| compound | symmetry | system | method | remark | result | experiment |
|---|---|---|---|---|---|---|
| tetragonal RuNiAl3(110) surface | I4mm | 6.5 Å thick layer | r²SCAN | - | surface energy 1.7 J/m2 | - |
| 2H-calcium digermanide(11-20) surface | - | 4.0 Å thick layer | GGA-PBEsol | - | mean distance to the nearest neighbour 2.580 Å; distance between the film's outermost nuclei 2.287 Å; shortest distance between two atoms 2.421 Å | - |
| Zn2SeS | P3m1 | (11-20) surface, 7.8 Å film | PBE0+D3(BJ)-ATM | - | ionization energy 7.0 eV | - |
| orthorhombic Fe5CoNi2(010) surface | Cmm2 | 7.7 Å thick layer | GGA-PBEsol | - | net moment 2.0 μB/atom | - |
| monoclinic Sc3Al2N5 | C2/m | neutral nitrogen-site vacancy (VN) (next to 3 Al and 3 Sc), 30-atom supercell, referenced to the pure elements | PET-MAD-S 1.6 (machine-learned potential) | - | defect formation energy 4.3 eV | - |
| trigonal Ca2AsCl | P3m1 | neutral chlorine-on-arsenic antisite (ClAs), +1.5% biaxial strain in the (0001) plane of the ordered structure, 36-atom supercell | PBE+D4 | doubtful | net spin moment of the cell 0.000 μB | - |
| c-boron nitride(110) surface | - | 7.6 Å thick layer | MACE-MPA-0 (machine-learned potential) | - | surface energy 2.9 J/m2 | - |
| trigonal SnSiC2 | P3m1 | - | GGA-PBE | - | energy of formation 0.4 eV/atom | - |
| tetragonal Re2B | I4/mcm | - | WC | - | density of states within about 0.2 eV of the Fermi level 0.424 states/eV per atom | - |
| tetragonal RuIrGeSi(110) surface | P4mm | 6.2 Å thick layer | r²SCAN | - | work function 4.9 eV | - |
| monoclinic InCu7O4 | C2/m | fluorine-for-oxygen substitution (FO) (3-fold site), 1-in-8 replacement | GGA-PBEsol | - | substitution energy 0.2 eV | - |
| L12 AuCu3 | Pm-3m | - | r²SCAN | - | density of states within about 0.2 eV of the Fermi level 0.289 states/eV per atom; mean Fermi velocity 9.000 10⁵ m/s | - |
| cubic sodium iodide(110) surface | Fm-3m | 9.1 Å thick layer | GGA-PBE | - | calculated band gap 3.3 eV | bulk NaI (Fm-3m): band gap 5.9 eV |
| Cs2BrCl | Fm-3m | - | GGA-PBE | - | energy of formation -1.9 eV/atom | - |
| orthorhombic elemental tin(100) surface | Imma | 14.4 Å thick layer | GGA-PBE | - | surface energy 0.4 J/m2 | Sn (I41/amd): mean surface energy 0.685 J/m² (solid-vapour, at the melting point) |
| tetragonal MgZnO2(110) surface | P4/mmm | 8.6 Å thick layer | GGA-PBE | - | electron affinity 3.4 eV | - |
| monoclinic silicon(IV) oxide | P21 | - | non-SCC DFTB (tight binding) | - | volume 14 Å³/atom | SiO2 (P3221): volume 12.54 Å³/atom (diffraction) |
| VTaSe4 | Cmmm | - | GGA-PBE | - | net moment 0.3 μB/atom | - |
| tetragonal MoGeSi | I4mm | - | PET-OMAD-S (machine-learned potential) | - | volume 14 Å³/atom | - |
| orthorhombic BaSnGe2 | Cmcm | - | GGA-PBE | - | density of states within about 0.4 eV of the Fermi level 0.349 states/eV per atom | - |
| monoclinic TaNb5W6 | Cm | - | GGA-PBE | - | density 14.26 g/cm³; mean distance to the nearest neighbour 2.762 Å; lattice constant a 6.451 Å; lattice constant b 9.186 Å; lattice constant c 7.058 Å; β of the conventional cell 103.2 ° | - |
| anatase-type zirconium(IV) oxide(110) surface | - | 7.1 Å thick layer | GGA-PBEsol | - | electron affinity 2.6 eV | ZrO2 (phase not stated): electron affinity 2.5 eV |
| tetragonal TaNbRu2 | P4/mmm | - | PET-MAD-S 1.6 (machine-learned potential) | - | volume 16 Å³/atom | - |
| monoclinic Mg5CdO6(100) surface | C2/m | 4.6 Å thick layer | GGA-PBE | - | surface energy 2.3 J/m2 | - |
| Mo2S3Te | - | two-dimensional crystal | RPBE | - | electron affinity 3.9 eV | - |
| rhombohedral La2FeAlO6 | R-3 | neutral iron-site vacancy (VFe), 40-atom supercell, referenced to the pure elements | GGA-PBEsol | doubtful | defect formation energy 2.4 eV | - |
| rhombohedral NbMoAl10 | R-3 | tantalum-for-molybdenum substitution (TaMo), 1-in-4 replacement | GGA-PBE | - | substitution energy 0.3 eV | - |
| orthorhombic PtPdSi2(010) surface | Pmc21 | 18.2 Å thick layer | SevenNet-0 (machine-learned potential) | - | surface energy 1.3 J/m2 | - |
| SrCu2O3 | Pmmn | - | GGA-PBE | - | lattice constant a 3.985 Å; lattice constant b 11.54 Å; lattice constant c 3.577 Å; density 5.302 g/cm³; mean distance to the nearest neighbour 2.028 Å; shortest distance between two atoms 1.902 Å | - |
| dicopper antimonide | - | (100) slab, about 8 Å thick, with gold in place of the outermost copper | LDA | - | density of states within about 0.2 eV of the Fermi level 0.323 states/eV per atom | - |
| orthorhombic vanadium(IV) oxide | Pnma | - | LDA+U | - | largest spin moment on one atom 1.068 μB | - |
| trigonal HfTiS4 | P-3m1 | niobium-for-titanium substitution (NbTi), 1-in-4 replacement | HSE06 | - | calculated gap between filled and empty levels 0.000 eV | - |